Computed values

HSE run on ZnRh2B (P21/m, monoclinic) finished: theoretical band gap Eg = 0.00 eV
OFR2 run on Zn4CuAu2 (R-3m, rhombohedral), (0001) facet, 20.4 Å film (remark: doubtful) finished: workfunction = 4.21 eV
r²SCAN run on TaCo2Al (Fm-3m), Mn substituting for Co, 1 in 16 (remark: doubtful) finished: a = 5.921 Å, average distance from the impurity site to the 8 nearest atoms = 2.559 Å, relative change in volume per atom = 0.010 %
EAM (force field) run on AlCuNiTi (F-43m, cubic) (remark: without LO-TO splitting) finished: highest Γ-point phonon frequency = 252 cm^-1
LDA run on Ga2Te5 (digallium pentatelluride) (I4/m, tetragonal) finished: theoretical widest gap in the density of states around EF = 1.043 eV, theoretical highest occupied to lowest unoccupied eigenvalue gap = 1.043 eV [observed: Ga2Te5 (I4/m): smallest direct gap 1.36 eV (film, optical absorption corrected for scattering)]
GGA-PBEsol run on Na3H2I (Immm, orthorhombic) finished: hole effective mass mh* harmonically averaged over directions = 1.259 m₀, polycrystalline shear modulus in the Voigt-Reuss-Hill approximation = 10.87 GPa, polycrystalline Young's modulus (Hill) = 27.53 GPa, Voigt-Reuss-Hill Poisson ratio ν_VRH = 0.266, longitudinal wave speed cL in a polycrystal = 3.526 km/s
AM05 run on ZrSi2 (zirconium disilicide) (P21/m, monoclinic) finished: cell volume per atom = 16.2 Å3/atom [observed: ZrSi2 (Cmcm): volume 16.71 Å³/atom (diffraction)]
EV93 run on Ti3Hf2Ge4 (P21/c, monoclinic), (0 1 0) facet, 10.3 Å film finished: D(E) averaged from about 0.2 eV below to about 0.2 eV above EF = 0.743 states/eV per atom
vdW-DF3-opt2 run on MgYScAl (F-43m), (110) surface, 5.0 Å film finished: D(E) averaged from about 0.2 eV below to about 0.2 eV above EF = 1.710 states/eV per atom
r2SCAN+D3(BJ) run on ScAsS3 (Pnma), Bi substituting for As, 1 in 8 finished: theoretical widest gap in the density of states around EF = 0.895 eV, theoretical highest occupied to lowest unoccupied eigenvalue gap = 0.895 eV
r²SCAN run on Mg2CuNiGe2 (Ibam), (010) surface, 18.5 Å film finished: average nearest-neighbor distance = 2.530 Å, film thickness measured between the outermost atomic centers = 16.03 Å, shortest nearest-neighbor distance = 2.405 Å
r²SCAN run on Hf2Ti2VN5 (R-3m) finished: a = 3.072 Å, c-axis length = 37.36 Å